Computed values

When WMo2Cr (F-43m) is calculated with DFT-r2SCAN, the minimum optical phonon frequency ω_min at the Γ point (imaginary modes negative) is 187.2 cm^-1.

When unstrained Ba2LaNbO6 (C2/m) is measured, the volume is 16.10 Å³/atom (diffraction). When Ba₂LaNbO₆ (C2/m) (-1% [100] uniaxial strain) is calculated with DFT-r2SCAN, the V/N is 16 Å^3/atom.

We ran TASK on MgHgZn₂Te₄ (P3m1) and found that its effective mass of electrons is 0.14 m_0.

We ran rSCAN on BaAgZnAs2 (I-4m2) (on the lattice of BaCuZnAs2) and found that its calculated energy band gap is 0.0 eV.